Crystal, Symmetry, Theory, Remark, Result, lab value
RbCr2F6, P21/c, r2SCAN+U, the magnetic order is undecided, largest atom-resolved magnetic moment 3.10 Bohr magnetons; magnetization 0.62 T; magnetic energy difference ΔE = E_other − EFM (lowest-energy other order) 1 meV per magnetic atom, -
GdCu2I4Br, I4/m, r2SCAN+rVV10, -, largest atom-resolved magnetic moment 6.97 Bohr magnetons; magnetization 0.00 T; magnetic energy difference ΔE = E_other − EFM (lowest-energy other order) -1 meV per magnetic atom, -
Fe2Sc3Al3O12, Ia-3d, r2SCAN+U, -, largest atom-resolved magnetic moment 4.03 Bohr magnetons; magnetization 0.00 T; magnetic energy difference ΔE = E_other − EFM (lowest-energy other order) -14 meV per magnetic atom, -
NaFeF3, P-1, r2SCAN+U, -, largest atom-resolved magnetic moment 3.44 Bohr magnetons; magnetization 0.72 T; magnetic energy difference ΔE = E_other − EFM (lowest-energy other order) 0.0 meV per magnetic atom, "NaFeF3 (Pnma): ordered moment 4.242 μB (for Fe, powder neutron diffraction)"
BaCoOS, Cmcm, r2SCAN, -, largest atom-resolved magnetic moment 2.19 Bohr magnetons; magnetization 0.00 T; magnetic energy difference ΔE = E_other − EFM (lowest-energy other order) -124 meV per magnetic atom, "ordered moment 3.017 μB (orthorhombic, BaZnSO type, single crystal, for Co, 100 K, neutron Laue diffraction refinement)"
FeRhO3, R3c, r2SCAN+U, -, largest atom-resolved magnetic moment 3.88 Bohr magnetons; magnetization 0.00 T; magnetic energy difference ΔE = E_other − EFM (lowest-energy other order) -123.4 meV per magnetic atom, -
MnNi2Cu, P4/mmm, r2SCAN, -, largest atom-resolved magnetic moment 3.64 Bohr magnetons; magnetization 1.22 T; modulus of the electron spin polarization P(EF) 53 %; magnetic energy difference ΔE = E_other − EFM (lowest-energy other order) 50 meV per magnetic atom, -
Cs15Fe2O3, P321, r2SCAN, -, largest atom-resolved magnetic moment 3.12 Bohr magnetons; magnetization 0.00 T; modulus of the electron spin polarization P(EF) 3 %; magnetic energy difference ΔE = E_other − EFM (lowest-energy other order) -323 meV per magnetic atom, -
C36 ScFe2, P63/mmc, r2SCAN, the magnetic order is undecided, largest atom-resolved magnetic moment 2.48 Bohr magnetons; magnetization 0.90 T; modulus of the electron spin polarization P(EF) 39 %, -
YCo4In, F-43m, r2SCAN, -, largest atom-resolved magnetic moment 1.86 Bohr magnetons; magnetization 0.85 T; modulus of the electron spin polarization P(EF) 54 %; magnetic energy difference ΔE = E_other − EFM (lowest-energy other order) 33 meV per magnetic atom, -
Sc5Ga3, Cmmm, r2SCAN, -, largest atom-resolved magnetic moment 0.54 Bohr magnetons; magnetization 0.00 T; modulus of the electron spin polarization P(EF) 0.0 %; magnetic energy difference ΔE = E_other − EFM (lowest-energy other order) -34 meV per magnetic atom, -
NiO, Fm-3m, r2SCAN, -, largest atom-resolved magnetic moment 1.57 Bohr magnetons; magnetization 0.00 T; magnetic energy difference ΔE = E_other − EFM (lowest-energy other order) -168 meV per magnetic atom, "ordered moment 1.81 μB (single crystal, for Ni, form factor extrapolated to Q = 0, neutron diffraction)"
Ti4Fe3CoH, I4mm, r2SCAN, -, largest atom-resolved magnetic moment 1.71 Bohr magnetons; magnetization 0.23 T; modulus of the electron spin polarization P(EF) 27 %; magnetic energy difference ΔE = E_other − EFM (lowest-energy other order) 26 meV per magnetic atom, -
Cu2MnAl Heusler alloy, Fm-3m, PBE, -, largest atom-resolved magnetic moment 3.37 Bohr magnetons; magnetization 0.78 T; modulus of the electron spin polarization P(EF) 0.0 %; magnetic energy difference ΔE = E_other − EFM (lowest-energy other order) 130 meV per magnetic atom, "ordered moment 3.7 μB (for Mn, 77 K, neutron diffraction), saturation magnetisation 0.912 T (low temperature, T to 0 K)"
MnCu, P4/mmm, r2SCAN, -, largest atom-resolved magnetic moment 3.92 Bohr magnetons; magnetization 0.00 T; modulus of the electron spin polarization P(EF) 0.0 %; magnetic energy difference ΔE = E_other − EFM (lowest-energy other order) -19 meV per magnetic atom, -
V7O8, C2/m, r2SCAN+U, -, largest atom-resolved magnetic moment 2.09 Bohr magnetons; magnetization 0.00 T; magnetic energy difference ΔE = E_other − EFM (lowest-energy other order) -231.3 meV per magnetic atom, -
CsCuCl3, Pbcn, r2SCAN, -, largest atom-resolved magnetic moment 0.59 Bohr magnetons; magnetization 0.00 T; magnetic energy difference ΔE = E_other − EFM (lowest-energy other order) -2 meV per magnetic atom, "CsCuCl3 (hexagonal, P6122): ordered moment 0.58 μB (for Cu, 4.2 K)"
Rb2FeF6, I4/mmm, PBE, -, largest atom-resolved magnetic moment 2.99 Bohr magnetons; magnetization 0.28 T, -
CsK2MoF6, F-43m, r2SCAN+U, -, largest atom-resolved magnetic moment 1.74 Bohr magnetons; magnetization 0.18 T; magnetic energy difference ΔE = E_other − EFM (lowest-energy other order) 0.0 meV per magnetic atom, -
Pr3Cr4Si6C2, Cmmm, PBE, 4f moments left out, largest atom-resolved magnetic moment 0.91 Bohr magnetons; magnetization 0.00 T; modulus of the electron spin polarization P(EF) 0.0 %; magnetic energy difference ΔE = E_other − EFM (lowest-energy other order) -4 meV per magnetic atom, -
spinel MgV2O4, -, PBE, -, largest atom-resolved magnetic moment 1.35 Bohr magnetons; magnetization 0.00 T; magnetic energy difference ΔE = E_other − EFM (lowest-energy other order) -60 meV per magnetic atom, "ordered moment 0.47 μB (for V, the component along c, at a low temperature, by neutron diffraction, on a single crystal)"
K4PtO4, C2/m, r2SCAN, -, largest atom-resolved magnetic moment 0.66 Bohr magnetons; magnetization 0.00 T; magnetic energy difference ΔE = E_other − EFM (lowest-energy other order) -2 meV per magnetic atom, -
antiperovskite Mn3PdN, -, r2SCAN, -, largest atom-resolved magnetic moment 3.32 Bohr magnetons; magnetization 0.00 T; modulus of the electron spin polarization P(EF) 0.0 %; magnetic energy difference ΔE = E_other − EFM (lowest-energy other order) -104 meV per magnetic atom, -
Cr(OH)2F·H2O, P21, r2SCAN+U+rVV10, the magnetic order is undecided, largest atom-resolved magnetic moment 2.43 Bohr magnetons; magnetization 0.47 T; magnetic energy difference ΔE = E_other − EFM (lowest-energy other order) 0.0 meV per magnetic atom, -
CoSb2O6, P-31m, r2SCAN+U, -, largest atom-resolved magnetic moment 2.69 Bohr magnetons; magnetization 0.00 T; magnetic energy difference ΔE = E_other − EFM (lowest-energy other order) -5 meV per magnetic atom, "CoSb2O6 (P42/mnm): ordered moment 3.3 μB (powder, for Co, neutron diffraction)"
MoCrB4, P6/mmm, r2SCAN, -, largest atom-resolved magnetic moment 2.26 Bohr magnetons; magnetization 0.00 T; modulus of the electron spin polarization P(EF) 0.0 %; magnetic energy difference ΔE = E_other − EFM (lowest-energy other order) -34 meV per magnetic atom, -
FeScIrO6, P3, r2SCAN+U, the magnetic order is undecided, largest atom-resolved magnetic moment 3.97 Bohr magnetons; magnetization 0.00 T, -
SrCoGe, Pnma, r2SCAN, -, largest atom-resolved magnetic moment 1.71 Bohr magnetons; magnetization 0.00 T; magnetic energy difference ΔE = E_other − EFM (lowest-energy other order) -50 meV per magnetic atom, -
TiMnPt, P4/nmm, r2SCAN, -, largest atom-resolved magnetic moment 3.90 Bohr magnetons; magnetization 0.00 T; modulus of the electron spin polarization P(EF) 0.0 %; magnetic energy difference ΔE = E_other − EFM (lowest-energy other order) -308.9 meV per magnetic atom, -
Cs4PbMnTe4, I222, PBE, -, largest atom-resolved magnetic moment 4.23 Bohr magnetons; magnetization 0.00 T; magnetic energy difference ΔE = E_other − EFM (lowest-energy other order) -1 meV per magnetic atom, -
Cs5BiCrO3, P21/m, r2SCAN, -, largest atom-resolved magnetic moment 1.36 Bohr magnetons; magnetization 0.00 T; magnetic energy difference ΔE = E_other − EFM (lowest-energy other order) -86 meV per magnetic atom, -
FeS3, Pnnm, PBE, -, largest atom-resolved magnetic moment 0.29 Bohr magnetons; magnetization 0.00 T; modulus of the electron spin polarization P(EF) 0.0 %; magnetic energy difference ΔE = E_other − EFM (lowest-energy other order) -1 meV per magnetic atom, -